{"formula": "PdPb2", "sg": "I4/mcm", "case": "at 1 GPa", "xc": "EAM (force field)", "remark": "doubtful: it relaxed to a cell whose proportions differ from the given one's by over 8%", "mean atomic volume [A^3/atom]": 24.7, "observed": "PdPb2 (I4/mcm) at ambient pressure: volume 22.95 Å³/atom (diffraction)"}